First-principles data

compound  space group  case  measured  functional  remark  result
InGaP2  P3m1  -  -  GFN1-xTB (tight binding)  -  volume 24.1 Å³ per atom
intermetallic MnFe  P4/nmm  +1.5% biaxial strain parallel to (001)  -  r2SCAN  -  magnetic moment 1.73 μB per atom
TiAl3  I4/mmm  on the lattice of HfAl3  -  optB86b-vdW  -  density of states within about 0.2 eV of the Fermi level 0.370 states/eV per atom
zinc zirconium bismuth arsenide Zn₄ZrBi₂As₂  P4/mmm  -  -  MACE-MPA-0 (machine-learned potential)  -  bulk modulus 50 GPa
Ge5 N8 Si1  R-3m  -  -  PET-MAD-S 1.6+D3(BJ) (machine-learned potential)  -  formation energy -0.33 eV per atom
Cd1 S1 Se1 Zn1  P3m1  -  -  r2SCAN  -  lattice constant a 4.059 Å; lattice constant c 13.47 Å; density 4.990 g/cm³; mean distance to the nearest neighbour 2.454 Å
lanthanum chromium iron oxide La₂CrFeO₆  Fm-3m  -  -  PET-OMat-S (machine-learned potential)  not the ground state  lowest optical phonon at the zone centre (negative if imaginary) -240.2 cm⁻¹
titanium molybdenum sulfide TiMoS₄  P2/m  ε_biax = +3% in the (001) plane, all other strains zero  -  PBE+D3(BJ)  -  density of states within about 0.2 eV of the Fermi level 0.632 states/eV per atom; energy relative to the unstrained cell 16.40 meV/atom; mean in-plane stress, positive in tension 4.842 GPa
indium aluminum gallium oxide In₂AlGaO₆  Cm  ε_biax = +4.5% in the (100) plane, all other strains zero  -  PBEsol  -  computed band gap 1.34 eV
ThCr2Si2-type BaRh₂As₂  -  -  -  LDA  -  density of states within about 0.2 eV of the Fermi level 0.690 states/eV per atom
Mo1 S2 Se2 Sn1  P3m1  +1.6% biaxial strain parallel to (0001)  -  LDA (VWN)  -  density of states within about 0.2 eV of the Fermi level 0.250 states/eV per atom
Na₃AsS₄ (sodium tetrathioarsenate)  P-43m  -  -  PBEsol  -  lowest optical phonon at the zone centre (negative if imaginary) -27.17 cm⁻¹; mean electronic relative permittivity 2.312; long-wavelength refractive index (mean over directions) 1.520; birefringence (extraordinary less ordinary index) 0.000
TiNiGeV  Pmn21  -  -  r2SCAN  -  volume 13.7 Å³ per atom
scandium indium oxide ScInO₃  R3c  -  -  PBE  without LO-TO splitting  highest zone-center phonon 606 cm⁻¹
Li3SrAlTe4  P-43m  -2% biaxial strain in the (001) plane  -  HSEsol  -  computed smallest direct gap 2.149 eV
Cd4 S3 Se1  Amm2  ε_[010] = +3%, uniaxial  -  HSE06  -  computed band gap 1.75 eV
intermetallic CoNi₆Cu  P4/mmm  ε_[001] = +1.6%, uniaxial  -  EAM (force field)  -  volume 11.1 Å³ per atom
HfTi3O8  C222  +4.5% biaxial strain in the (010) plane, other dimensions held  -  GFN1-xTB (tight binding)  -  energy relative to the unstrained cell 38.06 meV/atom; mean in-plane stress, positive in tension 11.03 GPa
ScNbO₄ (scandium orthoniobate)  P-4m2  -  -  PET-OMat-S+D3(BJ) (machine-learned potential)  -  volume 10.7 Å³ per atom
pyrophanite (manganese metatitanate)  -  -  volume = 10.89 Å³/atom (diffraction)  rigid-ion Morse (force field)  -  volume 11.2 Å³ per atom
Al2 As1 P1  P-4m2  ε_[110] = -1%, uniaxial  -  PBEsol  -  energy relative to the unstrained cell 0.534 meV/atom; uniaxial stress, positive in tension -0.751 GPa
In2NiF4  I4/mmm  -  -  PBEsol  not the ground state  volume 15.8 Å³ per atom
Pb2SiSe4  P21/c  +3% uniaxial strain along [001], other dimensions held  -  r2SCAN  -  mean distance to the nearest neighbour 2.458 Å; shortest distance from Se to its first shell of neighbours 2.273 Å; longest distance from Se to its first shell of neighbours 2.293 Å
strontium lead zirconium oxide SrPbZr₂O₆  I-42m  +3% biaxial strain parallel to (001)  -  mBJ  doubtful  hole mass (harmonic mean over directions) 1.808 m_e
TlCrS2  R3m  -  -  r2SCAN  -  density of states within about 0.2 eV of the Fermi level 0.245 states/eV per atom; mean Fermi velocity 2.236 10⁵ m/s; spin polarisation near the Fermi level 51.77 %; largest spin moment on one atom 2.805 μB
Na2Ba2H3F3  P-4m2  at 6 GPa  -  mBJ  -  electron effective mass 1.04 electron masses
strontium bismuth niobium oxide Sr₂BiNbO₆  P4/mmm  -  -  SevenNet-l3i5 (machine-learned potential)  -  volume 15.6 Å³ per atom
InAl3NAs3  Cm  +3% biaxial strain in the (001) plane, other dimensions held  -  HSE06@PBE  -  computed band gap 0.88 eV
MgBr₂ (magnesium dibromide)  -  2D sheet  -  PBEsol  -  electron affinity 2.52 eV
B1 Mn1 N2  P-3m1  at p = 8 GPa  -  LDA  -  computed band gap 0.00 eV
Ca1 Nb1 O6 Pb1 Zr1  F-43m  -  -  PBEsol  -  density of states within about 0.2 eV of the Fermi level 0.321 states/eV per atom
intermetallic Ag₃Cu₂CoSn₂  R3m  -  -  PBE  -  density of states within about 0.2 eV of the Fermi level 0.534 states/eV per atom; spin polarisation near the Fermi level -47.23 %; largest spin moment on one atom 1.387 μB